Computed values

SCAN gives Cr2AgTe4 (Fd-3m) a net magnetic moment μ of 0.78 μB/atom.
PET-OMat-S+D3(BJ) (machine-learned potential) gives BiSb3S2Te4 (R3m) (-1.2% biaxial strain in the (001) plane) a volume of 29.4 Å³ per atom.
Experimentally, NbN (Fm-3m) has a density of 8.371 g/cm³ (NaCl type, 298 K, theoretical, from lattice constants) and a = 4.39 Å (δ, cubic). DFT-PBE gives rock-salt NbN a crystallographic density D_x of 8.232 g/cm³, an average nearest-neighbor distance ⟨d_NN⟩ of 2.209 angstrom, an a-axis length of 4.418 angstrom and a Nb-site bond length averaged over the 6 nearest neighbours of 2.209 angstrom.
HSE06@PBE gives ordered Hf0.5Zr0.5O2 (Pc) (ε_biax = +1.5% in the (100) plane) a computed min. direct gap of 5.785 eV.
DFT-PBEsol gives CuInW2O8 (P2) (+2% [001] uniaxial strain, lateral dimensions fixed) a computed electronic band gap of 0.61 eV.
PBE+U gives Gd3PtGe2 (Pnma) a net magnetic moment μ of 3.70 μB/atom.
DFT (LDA) predicts that monoclinic Cr3Se4 (uniaxial [010] strain of +0.8%) has a net magnetic moment μ of 1.42 μB/atom.
SevenNet-l3i5 (machine-learned potential) gives K2Ge2CS (P3m1) a C44 of 17.59 GPa.
When unstrained InSb (F-43m) is measured, the volume is 33.85 Å³/atom (diffraction). DFT-r2SCAN predicts that β-tin-type InSb (ε_biax = -0.5% in the (001) plane) has a volume of 27.4 Å³ per atom.
DFT-PBE gives hcp Zn (P63/mmc) (-1% uniaxial strain along [0001]) a ⟨ε_⊥⟩ of 0.062 %.
PET-OMAD-S (machine-learned potential) predicts that Cd2AsCl (R-3m) has a lowest optical-branch frequency at the BZ center (negative for an imaginary mode) of -38.38 cm^-1.
MEAM (force field) gives V2Ni (Fm-3m) (external pressure of 12 GPa) a volume of 14.7 Å³ per atom.
HSE06@PBE gives NaLaHf2O6 (P4/mmm) a computed min. direct gap of 5.599 eV.
DFT-PBEsol gives HfTaVSi6 (P2) a volume of 14.3 Å³ per atom.
DFT-PBE gives Hg6Se3TeS2 (P2) (remark: doubtful: it includes the strain energy of another functional's geometry) an E_f of -0.09 eV/atom.
DFT-PBEsol gives ordered W0.4Mo0.6N (P-6m2) (ε_biax = +0.8% in the (0001) plane) a volume of 10.1 Å³ per atom.